Simulation summary

r2SCAN run on O₇PRh₃ (No. 160) (remark: doubtful: the average over energy may be far from the value at the Fermi level itself, and can even change the other way) finished: density of states N(E) averaged over approximately E_F ± 0.4 eV = 0.480 states/eV per atom
PBEsol run on In3Ga3Sb2As4 (P3m1) finished: polycrystalline shear modulus in the Voigt-Reuss-Hill approximation = 25.51 GPa, modulus of elasticity (Hill average) = 65.94 GPa, elastic modulus C11 = 84.71 GPa, elastic modulus C12 = 38.22 GPa, elastic modulus C13 = 28.97 GPa, elastic modulus C33 = 116.9 GPa
r2SCAN run on Rb2TeSeS4 (P1), -1.2% uniaxial strain along [001] finished: V/N = 32 A^3/atom
evGW0@r²SCAN run on La₃NbO₇ (No. 62) finished: theoretical minimum vertical band gap = 5.093 eV
PBEsol run on Al₂O₅Si (No. 63) finished: polycrystalline shear wave velocity = 5.812 km/s, Debye temperature derived from elastic moduli = 915.8 K; vs lab value: Al2O5Si (Pnma): Debye temperature = 809 K (single crystal, from elastic constants, mean sound speed from measured single-crystal elastic constants); Al2O5Si (andalusite, Pnnm): transverse speed of sound = 5.651 km/s (single crystal, Voigt average from single-crystal constants, Brillouin scattering)
OFR2 run on RhSn₂ (No. 64) finished: theoretical bandgap = 0.0 eV; vs lab value: RhSn2 (C16, I4/mcm): band gap = 0 eV (a metal, no gap)
rVV10 run on C₁₇H₁₀N₅O₈Se₄ (No. 2) (remark: doubtful) finished: hole eff. mass (directional harmonic avg.) = 2.398 mₑ
PBEsol+SOC run on Ag₂MnSe₄Si (No. 82) finished: highest spin magnetic moment among all atomic sites = 4.177 μB, highest atom-resolved orbital moment m_L in absolute value = 0.011 μB
LDA run on α-NiS (P63/mmc), -1.5% biaxial strain in the (0001) plane finished: V/N = 12 A^3/atom; vs lab value: unstrained NiS (P63/mmc): volume = 13.60 Å³/atom (diffraction)
HSE06 run on Mo₄PdPt₅ (No. 123) finished: density of states N(E) averaged over approximately E_F ± 0.2 eV = 0.589 states/eV per atom
HSE06 run on In₂SeSn (No. 38) (remark: doubtful: it includes the strain energy of another functional's geometry) finished: E − E(I-42d ordering) = 64.83 meV/atom
HSE06 run on CsPSr (No. 129) finished: ΔH_f = -0.8 eV/atom